Simulation summary

Calculations on tetragonal ScGaAl2N4 (P-42m) (+0.75% shear strain between [001] and [100]) with GGA-PBE yield a calculated direct gap E_g,dir of 3.422 eV.

With HSEsol, we obtain for trigonal Cd3S2Se (P-3m1) a calculated direct gap E_g,dir of 1.280 eV.

Calculations on AgCuCl2 (R-3m) (at 16 GPa) with r2SCANh yield a calculated direct gap E_g,dir of 1.985 eV.

Calculations on trigonal Hf2As2S (P-3m1) with GW (G0W0@PBE) yield a calculated direct gap E_g,dir of 1.168 eV.

Experiment gives MgF2 (P42/mnm) at ambient pressure a band gap of 12.4 eV (reflectance). Calculations on rutile MgF2 (P42/mnm) (at 5 GPa) with HSE yield a calculated direct gap E_g,dir of 9.826 eV.

Calculations on monoclinic GaAl3PAs3 (Pm) with LDA yield a calculated direct gap E_g,dir of 1.250 eV.

Calculations on rhombohedral ordered Sn0.5Ge0.5Te (R-3m) with GGA-PBE yield a calculated direct gap E_g,dir of 0.277 eV.

Calculations on trigonal TiGeSi2O8 (P3m1) (at 15 GPa) with PBEsol+U yield a calculated direct gap E_g,dir of 4.712 eV.

Calculations on rhombohedral KBiTe2 (R-3m) (+1.6% biaxial strain in the (0001) plane, other dimensions held) with GGA-PBE yield a calculated direct gap E_g,dir of 1.147 eV.

Experimentally, MoO3 (orthorhombic alpha-MoO3, Pnma) has a smallest direct gap of 3.2 eV (nanostructure, diffuse reflectance spectroscopy). With PBE+D3(BJ), we obtain for orthorhombic MoO3 (Ama2) a calculated direct gap E_g,dir of 3.070 eV.

With GGA-PBE, we obtain for Pb2SnTiO6 (P4mm) (-2% uniaxial strain along [100]) a calculated direct gap E_g,dir of 2.219 eV.

With GGA-PBE, we obtain for orthorhombic LiSbO2 (Pmma) (+2% biaxial strain in the (001) plane) a calculated direct gap E_g,dir of 1.983 eV.